| Compound | Space group | Functional | Remark | Formation energy [eV per atom] | lab value |
|---|---|---|---|---|---|
| CoNiSi$_{2}$ | Pmn2$_{1}$, No. 31 | DFT (r2SCAN) | doubtful: it includes the strain energy of another functional's geometry | -0.46 | - |
| FeNbO$_{4}$ | Cmmm, No. 65 | DFT (PBEsol) | not the ground state | -2.08 | - |
| ordered LiI$_{0.75}$Cl$_{0.25}$ | Pm$\bar{3}$m, No. 221 | DFT (PBEsol) | - | -1.46 | - |
| AgTaO3 | R-3c | DFT (PBEsol) | - | -2.00 | - |
| HfNb$_{5}$N$_{6}$ | P$\bar{6}$m2, No. 187 | vdW-DF-C09 | doubtful: it includes the strain energy of another functional's geometry | -1.70 | - |
| sulvanite-type Cu3TaSe4 | P-43m | PET-OMAD-S+D3(BJ) (machine-learned potential) | - | -0.37 | - |
| Al6AsPN4 | Cm | MACE-MPA-0 (machine-learned potential) | - | -1.00 | - |
| IrGa3 | P42/mnm | DFT (PBEsol) | - | -0.36 | formation enthalpy -165 kJ/mol (298 K, direct synthesis calorimetry) |
| InAlO$_{3}$ | R3m, No. 160 | DFT (r2SCAN) | - | -2.58 | - |
| ordered InTe$_{0.5}$Se$_{0.25}$S$_{0.25}$ | Cm, No. 8 | DFT (LDA) | doubtful: it includes the strain energy of another functional's geometry | -0.37 | - |
| Al2GaSe2S | Cm | PET-OMat-S+D3(BJ) (machine-learned potential) | - | -0.69 | - |
| MoN6NbWZr3 | Cm, #8 | LAK | doubtful: it includes the strain energy of another functional's geometry | -1.03 | - |
| chernovite-(Y) (YAsO$_{4}$) | - | DFT (LDA) | - | -2.63 | - |
| ferroelectric LiTaO$_{3}$ | - | RPBE | doubtful: it includes the strain energy of another functional's geometry | -2.57 | formation enthalpy -1419.2 kJ/mol, or -2.9418 eV/atom (hexagonal, 298 K) |
| ordered Mg$_{0.375}$Hg$_{0.125}$Zn$_{0.5}$S | R3m, No. 160 | DFT (PBEsol) | - | -0.94 | - |
| ordered NbAs$_{0.5}$P$_{0.5}$ | Pc, No. 7 | SevenNet-0 (machine-learned potential) | - | -0.77 | - |
| ordered Si$_{0.5}$Ge$_{0.25}$Sn$_{0.25}$ | R3m, No. 160 | PET-OMAD-S (machine-learned potential) | - | 0.10 | - |
| ordered W$_{0.25}$Mo$_{0.75}$S$_{1.5}$Te$_{0.5}$ | Pm, No. 6 | SevenNet-l3i5+D3(BJ) (machine-learned potential) | - | -0.77 | - |
| TiReSi | P-62m | DFT (r2SCAN) | doubtful: it includes the strain energy of another functional's geometry | -0.80 | - |
| WSnS$_{4}$ | Pmma, No. 51 | PBE+D3(BJ) | - | -0.43 | - |
| ordered TiNiSi$_{0.5}$Ge$_{0.5}$ | Pmn2$_{1}$, No. 31 | DFT (PBE) | - | -0.76 | - |
| ordered Y$_{3}$Ta$_{0.5}$Nb$_{0.5}$O$_{7}$ | C2/m, No. 12 | DFT (PBE) | - | -3.41 | - |
| B1 LaTe | - | DFT (r2SCAN) | - | -1.84 | formation enthalpy -279.2 kJ/mol, or -1.447 eV/atom (298 K, Knudsen effusion mass spectrometry) |
| ordered Cd$_{0.75}$Hg$_{0.25}$Te$_{0.75}$S$_{0.25}$ | Cm, No. 8 | SevenNet-l3i5 (machine-learned potential) | - | -0.39 | - |